DFT results

Co3WTi4 in #123 / HSE12 / lowest zone-centre optic mode frequency (negative when imaginary): 82.43 cm-1
TiHfSe3Te in #156 / rVV10 / lowest zone-centre optic mode frequency (negative when imaginary): 24.90 cm-1
BaAuZnGa2 in I-4m2 / PET-MAD-S 1.6 (machine-learned potential) / lowest zone-centre optic mode frequency (negative when imaginary): 39.95 cm-1
BAl3P2Sb2 in #8 / PBEsol / lowest zone-centre optic mode frequency (negative when imaginary): 38.39 cm-1
In2CuAuTe4 in #121, on the lattice of AgCuIn2Te4 / r2SCAN / lowest zone-centre optic mode frequency (negative when imaginary): 25.16 cm-1
In3AlAs2Bi2 in #156 / r2SCAN / lowest zone-centre optic mode frequency (negative when imaginary): 18.65 cm-1
RhPdSc2 in #123 / HSE06 / lowest zone-centre optic mode frequency (negative when imaginary): 99.09 cm-1
SnScO2 in #166 / SevenNet-0 (machine-learned potential) / lowest zone-centre optic mode frequency (negative when imaginary): -47.73 cm-1
D022 vanadium trialuminide, +2.25% shear strain between [100] and [001] / r2SCAN / lowest zone-centre optic mode frequency (negative when imaginary): 228.4 cm-1
magnesium tantalate in #38 / HISS / lowest zone-centre optic mode frequency (negative when imaginary): 66.18 cm-1
Al6P3SbAs2 in #8 / GFN1-xTB (tight binding) / lowest zone-centre optic mode frequency (negative when imaginary): 15.34 cm-1
Na2KP in #225 / HSE12 / lowest zone-centre optic mode frequency (negative when imaginary): 133.2 cm-1
dreyerite (bismuth vanadate) / PET-OMAD-S (machine-learned potential) / lowest zone-centre optic mode frequency (negative when imaginary): 72.24 cm-1
C3IN in #11, at 3 GPa / HSE06+D3 / lowest zone-centre optic mode frequency (negative when imaginary): 45.26 cm-1
AlB4N5 in #119, -2.25% biaxial strain in the (001) plane / PBEsol / lowest zone-centre optic mode frequency (negative when imaginary): 234.3 cm-1 / mean clamped-ion dielectric constant: 4.788 / n_avg (long-wavelength limit, mean over directions): 2.188 / optical birefringence (extraordinary minus ordinary): 0.042
PdPtSe4 in #14, +4.5% biaxial strain in the (001) plane / r2SCAN+rVV10 / lowest zone-centre optic mode frequency (negative when imaginary): 23.65 cm-1
thionyl chloride in #11 / optB88-vdW (remark: doubtful: it relaxed to a cell whose proportions differ from the given one's by over 8%) / lowest zone-centre optic mode frequency (negative when imaginary): 61.79 cm-1
YAlO3 in Imma, -2% uniaxial strain along [100] / PBEsol / lowest zone-centre optic mode frequency (negative when imaginary): 111.3 cm-1 / mean clamped-ion dielectric constant: 4.266 / n_avg (long-wavelength limit, mean over directions): 2.065 [experiment: unstrained YAlO3 (Pnma): refractive index 1.95; unstrained YAlO3 (orthorhombic distorted perovskite (Pbnm), Pnma): electronic permittivity 3.677 (single crystal, along a, 300 K, spectroscopic ellipsometry)]
ScRbSbH in #156 / SevenNet-0+D3(BJ) (machine-learned potential) / lowest zone-centre optic mode frequency (negative when imaginary): 62.93 cm-1
Al5ScN6 in #115, -0.8% biaxial strain in the (110) plane / r2SCAN / lowest zone-centre optic mode frequency (negative when imaginary): 126.0 cm-1 / κ_l,avg (300 K): 114.2 W m⁻¹ K⁻¹ / lattice thermal conductivity perpendicular to the c axis at 300 K: 146.5 W m⁻¹ K⁻¹ / c-axis κ_lat at 300 K: 49.67 W m⁻¹ K⁻¹ / Tr(κ_L)/3 at 300 K with zero isotopic mass variance: 114.3 W m⁻¹ K⁻¹
WTiS2Te2 in #187 / rVV10 / lowest zone-centre optic mode frequency (negative when imaginary): 29.65 cm-1
Sn2AsTe in #166 / r2SCAN / lowest zone-centre optic mode frequency (negative when imaginary): 19.74 cm-1
Ga2In2Se3Te in #8, -1% biaxial strain in the (100) plane / r2SCAN+D3(BJ) / lowest zone-centre optic mode frequency (negative when imaginary): 44.12 cm-1
FeSi2 in I4/mcm / r2SCAN (remark: not the ground state) / lowest zone-centre optic mode frequency (negative when imaginary): 214.8 cm-1